- HfZr₂VS₈ in C222: MACE-MPA-0 (machine-learned potential) V/N 22.9 A^3/atom
- InBi in P-6m2, +2% uniaxial strain along [0001]: PBEsol V/N 28.9 A^3/atom; vs observed: unstrained InBi (P4/nmm): volume 29.88 Å³/atom (diffraction)
- ordered Ba₁.₅Sr₀.₅SnO₄ in Amm2: MACE-MPA-0 (machine-learned potential) V/N 16.6 A^3/atom
- Ti₅NbAl₂C₄ in P3m1: PBEsol V/N 12.5 A^3/atom